{"compound": "orthorhombic Ag2GeSiTe4", "space_group": "Fmm2, no. 42", "method": "rMS-RPBEl", "volume [Å³/atom]": 31.0}
{"compound": "RbTcF6", "space_group": "Fm-3m", "system": "+3% biaxial strain in the (110) plane", "method": "LDA", "volume [Å³/atom]": 24.0}
{"compound": "MgHgZn2Te4", "space_group": "P3m1", "method": "LDA", "volume [Å³/atom]": 30.3}
{"compound": "orthorhombic PNbO4", "space_group": "Cmcm, no. 63", "method": "GGA-PBEsol", "volume [Å³/atom]": 16.0}
{"compound": "SnSSe", "space_group": "P21/m", "method": "rVV10", "volume [Å³/atom]": 25.4}
{"compound": "tetragonal Cs2SrCdBi2", "space_group": "P-4m2, no. 115", "method": "r²SCAN", "volume [Å³/atom]": 43.9}
{"compound": "monoclinic ordered Hg0.5Zn0.5Se", "space_group": "Cm, no. 8", "system": "under 4 GPa", "method": "Stillinger-Weber (force field)", "volume [Å³/atom]": 23.8}
{"compound": "rhombohedral In2Ga2PAs3", "space_group": "R3m, no. 160", "system": "(10-10)-plane biaxial strain: +3%", "method": "r²SCAN", "volume [Å³/atom]": 26.0}
{"compound": "orthorhombic HfZr2TiN4", "space_group": "Pmm2, no. 25", "method": "r²SCAN", "volume [Å³/atom]": 11.3}
{"compound": "rhombohedral TiAu3", "space_group": "R-3m, no. 166", "method": "r2SCAN+D3(BJ)", "volume [Å³/atom]": 17.2}
{"compound": "monoclinic Be2Ge2P3Bi", "space_group": "C2, no. 5", "method": "mBEEF", "volume [Å³/atom]": 19.4}
{"compound": "orthorhombic Ti2TaMo3", "space_group": "Cmmm, no. 65", "system": "ε_[100] = -1%, uniaxial", "method": "r²SCAN", "volume [Å³/atom]": 16.0}
{"compound": "tungstenite (tungsten disulfide)", "space_group": "P63/mmc, no. 194", "system": "ε_[11-20] = +1.5%, uniaxial", "method": "r2SCAN+D3(BJ)", "volume [Å³/atom]": 18.1, "measured": "unstrained WS2 (P63/mmc): volume = 17.68 Å³/atom (diffraction)"}
{"compound": "monoclinic CsLiCuAgBr4", "space_group": "C2, no. 5", "method": "r²SCAN", "volume [Å³/atom]": 32.5}
{"compound": "CuTi2Sb2P", "space_group": "Cm", "method": "r2SCAN+SOC", "volume [Å³/atom]": 18.2}
{"compound": "RuO4", "space_group": "C2/c", "system": "at 3 GPa", "method": "rVV10", "volume [Å³/atom]": 13.2}
{"compound": "AuIn2Pd2Sb", "space_group": "R-3m", "method": "r²SCAN", "volume [Å³/atom]": 20.5}
{"compound": "tetragonal silver aluminum selenide (AgAlSe2)", "space_group": "P-4m2, no. 115", "method": "LDA", "volume [Å³/atom]": 23.8, "measured": "AgAlSe2 (I-42d): volume = 23.83 Å³/atom (diffraction)"}
{"compound": "tetragonal Ga2Se2Te", "space_group": "I41md, no. 109", "method": "HSEsol", "volume [Å³/atom]": 28.1, "measured": "volume = 28.26 Å³/atom (diffraction)"}
{"compound": "monoclinic In4Al2AsPSb4", "space_group": "C2, no. 5", "system": "under 3 GPa", "method": "GGA-PBEsol", "volume [Å³/atom]": 28.3}
{"compound": "orthorhombic CaCu2In", "space_group": "Pmma, no. 51", "method": "SevenNet-l3i5 (machine-learned potential)", "volume [Å³/atom]": 19.7}
{"compound": "orthorhombic AlB2N3", "space_group": "Imm2, no. 44", "system": "under 5 GPa", "method": "PET-OMAD-S (machine-learned potential)", "volume [Å³/atom]": 7.1}
{"compound": "tetragonal Na2CdSnTe4", "space_group": "I-4, no. 82", "method": "r2SCAN+SOC", "volume [Å³/atom]": 38.4}
{"compound": "orthorhombic La4Se3O4", "space_group": "Amm2, no. 38", "system": "(010)-plane biaxial strain: -0.8%", "method": "r²SCAN", "volume [Å³/atom]": 20.9, "measured": "unstrained La4Se3O4 (Amm2): volume = 21.19 Å³/atom (diffraction)"}
{"compound": "orthorhombic HgSnSe", "space_group": "Cmme, no. 67", "system": "under 4.5 GPa", "method": "r²SCAN", "volume [Å³/atom]": 24.6}
{"compound": "trigonal AlSiCN", "space_group": "P3m1, no. 156", "method": "HSE06", "volume [Å³/atom]": 10.3}
{"compound": "zinc-blende ZnSe", "method": "LDA", "volume [Å³/atom]": 21.4, "measured": "volume = 22.55 Å³/atom (diffraction)"}
{"compound": "cubic LiAg3", "space_group": "Pm-3m, no. 221", "method": "HSE06", "volume [Å³/atom]": 17.0}
{"compound": "tetragonal ordered Ga0.6Al0.4As", "space_group": "I-4m2, no. 119", "method": "PET-OMat-S (machine-learned potential)", "volume [Å³/atom]": 23.7}
{"compound": "Fr2RbBiH6", "space_group": "Fm-3m", "method": "N12", "volume [Å³/atom]": 24.3}
{"compound": "FeSi-type ruthenium monosilicide", "method": "GGA-PBEsol", "volume [Å³/atom]": 12.9}
{"compound": "monoclinic Au2PdCuIn2", "space_group": "C2, no. 5", "method": "r²SCAN", "volume [Å³/atom]": 17.8}